DFT results

When In₃N₂As (Imm2) is calculated with PBEsol, the cell length a is 3.728 Å, the lattice constant b is 11.35 Å, the lattice parameter c is 5.340 Å, the crystal density is 6.578 g/cm³, the ⟨dNN⟩ is 2.236 Å and the closest atom–atom distance is 2.167 Å.
When N-site O (O_N) (site 2 of 4) in GeSi₂N₄ (P2₁/m) (1 in every 16 substituted) is calculated with PBEsol, the cell length a is 7.861 Å, the lattice constant b is 2.959 Å, the lattice parameter c is 7.824 Å, the average of the 3 shortest interatomic distances from the doping site is 1.892 Å and the relative variation of the volume per atom is 2.096 %.
When Hg-site Ga (Ga_Hg) in HgZnS₂ (P3m1) (1 in every 9 substituted) is calculated with PBEsol, the cell length a is 3.937 Å, the lattice parameter c is 6.587 Å and the relative variation of the volume per atom is -0.427 %.
We ran PBEsol on Ru₂CoNiAl₄ (R3̄m) and found that its cell length a is 4.119 Å and its lattice parameter c is 20.16 Å.
When Pt₂GeSi (Pmn2₁) is calculated with PBE, the cell length a is 3.652 Å, the lattice constant b is 5.796 Å, the lattice parameter c is 6.073 Å, the crystal density is 12.68 g/cm³, the ⟨dNN⟩ is 2.477 Å and the closest atom–atom distance is 2.435 Å.
We ran PBE on Au₃AgIn (P3m1) and found that its cell length a is 4.601 Å and its lattice parameter c is 5.736 Å.
When AuInSe₂ (R3m) is calculated with PBEsol, the cell length a is 4.310 Å, the lattice parameter c is 20.44 Å, the crystal density is 7.115 g/cm³, the ⟨dNN⟩ is 2.570 Å and the closest atom–atom distance is 2.501 Å.
We ran PBE on AgLiTa₂O₆ (R3) and found that its cell length a is 5.420 Å and its lattice parameter c is 14.01 Å.
When inverse Heusler Mn₂CoAl is calculated with PBEsol (remark: doubtful), the cell length a is 5.646 Å, the crystal density is 7.227 g/cm³, the ⟨dNN⟩ is 2.445 Å and the closest atom–atom distance is 2.445 Å. Measurements on it find a = 5.839 Å (polycrystal, powder XRD).
When Sn-site Li (Li_Sn) in Cd₂SnSe₃ (P3̄m1) (1 in every 4 substituted) is calculated with PBE, the cell length a is 4.091 Å, the lattice parameter c is 9.995 Å, the average of the 6 shortest interatomic distances from the doping site is 2.894 Å and the relative variation of the volume per atom is -3.210 %.
We ran r2SCAN on Se-site As (As_Se) in Sn₂SeO₃ (R3̄m) (1 in every 4 substituted) and found that its cell length a is 6.920 Å, its lattice parameter c is 15.01 Å, its average of the 3 shortest interatomic distances from the doping site is 2.631 Å and its relative variation of the volume per atom is 1.078 %.
When Ga3Nb3N8 (P-6) is calculated with LDA, the cell length a is 8.344 Å and the lattice parameter c is 3.266 Å.
When Te-site I (I_Te) (next to 4 Cd) in MgCdZnTe₃ (P3m1) (1 in every 18 substituted) is calculated with r2SCAN, the cell length a is 4.527 Å, the lattice parameter c is 22.33 Å, the average of the 4 shortest interatomic distances from the doping site is 3.036 Å and the relative variation of the volume per atom is 1.537 %.
We ran r2SCAN+rVV10 on MoSeTe (P6₃mc) and found that its cell length a is 3.426 Å, its lattice parameter c is 13.61 Å, its crystal density is 7.265 g/cm³, its ⟨dNN⟩ is 2.602 Å and its mean layer spacing is 6.803 Å.
We ran PBEsol on Ti-site Sc (Sc_Ti) in TiSiC₂ (P6₃mc) (1 in every 8 substituted) and found that its cell length a is 3.179 Å, its lattice parameter c is 10.72 Å, its average of the 4 shortest interatomic distances from the doping site is 2.137 Å and its relative variation of the volume per atom is 1.287 %.
We ran PBEsol on Ta₆SnGe (Pm3̄) and found that its cell length a is 5.194 Å.
We ran PBE+D3(BJ) on 1T-TiSe2 (P-3m1) and found that its cell length a is 3.482 Å and its lattice parameter c is 5.862 Å. Measurements on TiSe2 (P-3m1) find a = 3.541, c = 5.986 Å (CdI2 type).
We ran LDA on tantala (Ta₂O₅) (C2/m) and found that its cell length a is 7.086 Å, its lattice constant b is 7.557 Å, its lattice parameter c is 3.783 Å, its crystal density is 7.949 g/cm³, its ⟨dNN⟩ is 1.913 Å and its lattice parameter β (conventional cell) is 114.3 °. In the lab, Ta2O5 (phase not stated) shows a density of 8.2 g/cm³ (printed as specific gravity).
When Sn substituting for P (4-fold site) in a sheet of PTaC2 (1 in 8) is calculated with PBE, the cell length a is 3.219 Å, the height difference Δz between the highest and lowest atoms is 9.373 Å, the average of the 4 shortest interatomic distances from the doping site is 2.157 Å and the relative change in area per atom is 3.508 %.
We ran PBE on Sb-site Sn (Sn_Sb) (next to 1 Ga and 3 In) in InGa₃AlSb₅ (Cm) (1 in every 15 substituted) and found that its cell length a is 7.716 Å, its lattice constant b is 4.466 Å, its lattice parameter c is 18.40 Å, its average of the 4 shortest interatomic distances from the doping site is 2.744 Å and its relative variation of the volume per atom is -0.130 %.
We ran PBEsol on Ge substituting for Al (4-fold site) in AlGaNAs (P3m1) (25% Ge) and found that its cell length a is 3.545 Å, its lattice parameter c is 12.09 Å, its avg. dopant–NN distance is 1.942 Å and its relative variation of the volume per atom is 1.057 %.
When Si-site Ga (Ga_Si) (site 3 of 5) in SnSi₅ (P3m1) (1 in every 20 substituted) is calculated with PBE, the cell length a is 3.991 Å, the lattice parameter c is 9.926 Å, the average of the 4 shortest interatomic distances from the doping site is 2.422 Å and the relative variation of the volume per atom is 0.341 %.
When TiTaCo₆ (P4/mmm) is calculated with PBE, the cell length a is 3.627 Å, the lattice parameter c is 7.226 Å, the crystal density is 10.18 g/cm³, the ⟨dNN⟩ is 2.544 Å and the average nearest-neighbor distance around Ta (CN = 12) is 2.577 Å.
When Si-site As (As_Si) in Ta₆GeSi (Pm3̄) (1 in every 4 substituted) is calculated with r2SCAN, the cell length a is 5.132 Å, the average of the 12 shortest interatomic distances from the doping site is 2.891 Å and the relative variation of the volume per atom is 0.262 %.
When Ge-site As (As_Ge) (site 3 of 3) in Si₂CGe (P1) (1 in every 6 substituted) is calculated with PBEsol, the cell length a is 3.390 Å, the lattice constant b is 5.985 Å, the lattice parameter c is 9.508 Å, the average of the 4 shortest interatomic distances from the doping site is 2.384 Å and the relative variation of the volume per atom is -0.229 %.
When WMoS₂Te₂ (P3m1) is calculated with rVV10, the cell length a is 3.400 Å and the lattice parameter c is 13.23 Å.
We ran PBEsol on a sheet of ScSbSe2Te and found that its cell length a is 3.984 Å, its ⟨dNN⟩ is 2.790 Å, its height difference Δz between the highest and lowest atoms is 6.708 Å and its average nearest-neighbor distance around Te (CN = 3) is 2.805 Å.
We ran PBEsol on MnZnTe₂ (R3m) (remark: not the ground state) and found that its cell length a is 4.352 Å, its lattice parameter c is 21.35 Å, its crystal density is 5.341 g/cm³, its ⟨dNN⟩ is 2.651 Å and its closest atom–atom distance is 2.634 Å.
We ran PBE on Mg₃AsSb (Pm) and found that its cell length a is 4.414 Å, its lattice constant b is 4.642 Å and its lattice parameter c is 6.580 Å.
We ran LDA on CdZn₂Te₃ (P3m1) and found that its cell length a is 4.336 Å, its lattice parameter c is 10.70 Å, its crystal density is 5.968 g/cm³, its ⟨dNN⟩ is 2.628 Å and its closest atom–atom distance is 2.597 Å.
When R8 germanium is calculated with PBE, the cell length a is 10.01 Å and the lattice parameter c is 5.972 Å.
We ran PBEsol on In-site Mg (Mg_In) in cubic indium(III) arsenide (F4̄3m) (1 in every 16 substituted) and found that its cell length a is 6.069 Å, its average of the 4 shortest interatomic distances from the doping site is 2.592 Å and its relative variation of the volume per atom is -0.451 %.